Q: What does DFT (r2SCAN) give for ordered Ga0.2Al0.8P in I-4m2, tetragonal (remark: doubtful: it includes the strain energy of another functional's geometry)?
A: The formation energy per atom is -0.7 eV per atom.

Task: estimate the DFT-PBE result for Si6Ge3CSn2 in Cm.
Answer: formation energy per atom 0.3 eV per atom

Q: What does Stillinger-Weber (force field) give for the (11-20) surface of ordered ZnSe0.5Te0.5 in R3m, rhombohedral (slab thickness = 8.4 Å)?
A: The specific surface energy is 0.8 J/m2.

Task: estimate the DFT-PBEsol result for the (110) surface of Pt1 Rh1 in P4/mmm, tetragonal (slab thickness = 3.8 Å).
Answer: work function Φ 5.6 eV

Q: What does HSE06@PBE give for the (001) surface of Nb1 O4 Y1 in P2/c, monoclinic (slab thickness = 5.3 Å)?
A: The calculated energy gap is 6.0 eV.
In the lab, bulk Nb1 O4 Y1 (C2/c) shows a band gap of 4.1 eV.

Q: What does DFT-PBE give for Cr1 Hf4 N6 Ti1 in Cmmm, orthorhombic?
A: The electronic DOS in a window of about ±0.4 eV centered on the Fermi energy is 0.342 states/eV per atom, the spin polarization P close to the Fermi level is 4.59 %, the highest spin moment of any atom is 2.694 Bohr magnetons and the excess enthalpy over a mechanical mixture of I4/mmm Hf2TiN3 and I4/mmm Hf2CrN3 is 3.233 meV/atom.

Task: estimate the DFT-PBEsol result for the (010) surface of Cd2ZnS2Se in Imm2 (18.2 Å film).
Answer: specific surface energy 0.4 J/m2

Task: estimate the PET-OMAD-S (machine-learned potential) result for the (11-20) surface of As2 Mg1 Sn1 in R3m, rhombohedral (slab thickness = 6.5 Å).
Answer: specific surface energy 0.6 J/m2

Q: What does DFT (LDA) give for S_As in ordered GaAs0.5Sb0.5 in P3m1, trigonal (x_S = 25%)?
A: The electronic DOS in a window of about ±0.4 eV centered on the Fermi energy is 0.204 states/eV per atom.

Task: estimate the MS2 result for Hf2 O8 Ti1 Zr1 in P-42m, tetragonal.
Answer: V/N 11 Å³/atom

Task: estimate the PBE+rVV10L result for neutral Li_i in zinc-blende Si0.5Sn0.5 (Sn-rich environment, 32 atoms per supercell) (remark: doubtful: it includes the strain energy of another functional's geometry).
Answer: defect formation energy 0.1 eV

Q: What does GFN1-xTB (tight binding) give for InGaN2 in C2/m?
A: The Hill-averaged shear modulus G_H is 64.44 GPa, the Young's modulus (Voigt–Reuss–Hill average) is 164.1 GPa, the ν_VRH is 0.273, the v_L (polycrystal) is 5.421 km s⁻¹, the shear sound speed (polycrystalline) is 3.030 km s⁻¹ and the Debye temperature derived from elastic moduli is 431.9 K.

Task: estimate the DFT-PBE result for the (100) surface of Mn1 Na1 P1 in P4/nmm, tetragonal (slab thickness = 9.4 Å).
Answer: mean nearest-neighbour distance 2.496 Å, slab thickness between the outermost nuclei 7.870 Å and smallest interatomic separation 2.254 Å

Task: estimate the revPBE result for O2 Si1 in Pna21, orthorhombic.
Answer: calculated energy gap 6.0 eV
Experimentally, O2 Si1 (phase not stated) has a band gap of 9.0 eV (300 K).

Task: estimate the PBE+SOC result for Pb1 Si1 Sn2 in R3m, rhombohedral.
Answer: electronic DOS in a window of about ±0.2 eV centered on the Fermi energy 0.097 states/eV per atom

Task: estimate the DFT-PBEsol result for MoReS2Te2 in Imm2.
Answer: electronic DOS in a window of about ±0.4 eV centered on the Fermi energy 0.418 states/eV per atom

Task: estimate the DFT (LDA) result for neutral H_i in As4 Au3 Pt1 Sr4 in P63/mmc, hexagonal (cell size N_atoms = 24).
Answer: electronic DOS in a window of about ±0.4 eV centered on the Fermi energy 0.213 states/eV per atom

Task: estimate the DFT-PBEsol result for the (110) surface of TaW3 in Fm-3m (6.7 Å film).
Answer: mean nearest-neighbour distance 2.699 Å, slab thickness between the outermost nuclei 4.549 Å and smallest interatomic separation 2.679 Å

Q: What does DFT-PBE give for B20 PtAl in P213?
A: The a is 4.915 Å, the density ρ is 12.42 g/cc, the mean nearest-neighbour distance is 2.622 Å and the smallest interatomic separation is 2.622 Å.
Experimentally, it has a = 4.864 Å (cubic chiral B20 (FeSi type), 300 K, powder XRD) and a density of 12.8 g/cm³ (X-ray).

Task: estimate the DFT-PBEsol result for P_O in rutile GeO2 in P42/mnm, tetragonal (-2% (001) epitaxial strain, dopant fraction 1/16).
Answer: cell spin magnetic moment 1 Bohr magnetons and highest spin moment of any atom 0.307 Bohr magnetons

Task: estimate the DFT-PBE result for a neutral C vacancy (site 2 of 2) in TaC in P63mc (32-atom cell, Ta-rich) (remark: doubtful: it includes the strain energy of another functional's geometry).
Answer: defect formation energy 1.1 eV

Task: estimate the PW91 result for an atomically thin sheet of ordered GaSe0.5S0.5 (remark: doubtful).
Answer: E_vac − E_VBM 5.8 eV

Q: What does DFT-PBEsol give for the (10-10) surface of C1 N2 Zr3 in P-3m1, trigonal (slab thickness = 8.5 Å)?
A: The electronic DOS in a window of about ±0.2 eV centered on the Fermi energy is 0.319 states/eV per atom.

Q: What does r2SCAN+rVV10 give for neutral V_Fe in bcc Fe in Im-3m, cubic (32-atom cell, chemical potentials of the pure elements) (remark: doubtful: it includes the strain energy of another functional's geometry)?
A: The defect formation energy is 2.0 eV.
Experiment gives Fe (α, Im-3m) a vacancy formation energy of 1.6 eV (ferromagnetic).

Task: estimate the DFT (LDA) result for the (100) surface of Co2 Ge2 La1 in I4/mmm, tetragonal (slab thickness = 8.0 Å).
Answer: work function Φ 4.3 eV

Task: estimate the LAK result for N substituting for C (next to 6 Ta) in HfTaAlC in P-3m1 (1 in 8).
Answer: electronic DOS in a window of about ±0.4 eV centered on the Fermi energy 0.293 states/eV per atom

Q: What does DFT-PBE give for neutral V_B in B6 Y1 in Pm-3m, cubic (cell size N_atoms = 28)?
A: The electronic DOS in a window of about ±0.4 eV centered on the Fermi energy is 0.152 states/eV per atom.

Task: estimate the HSEsol result for the (11-20) surface of ordered HgS0.5Se0.5 in P3m1, trigonal (slab thickness = 4.3 Å).
Answer: calculated minimum vertical band gap 2.288 eV

Q: What does DFT-PBEsol give for Al1 Ga1 In1 Sb3 in P3m1, trigonal?
A: The V/N is 31 Å³/atom.

Q: What does DFT-PBEsol give for CoTi in Pm-3m (remark: doubtful)?
A: The net spin moment is 0.3 μB/atom.

Task: estimate the r2SCAN0 result for Ba2 Ge1 O6 Si1 in P21, monoclinic.
Answer: calculated energy gap 6.9 eV

Q: What does DFT-PBEsol give for the (100) surface of Nb1 O4 W1 in Cmmm, orthorhombic (slab thickness = 7.0 Å)?
A: The work function Φ is 5.2 eV.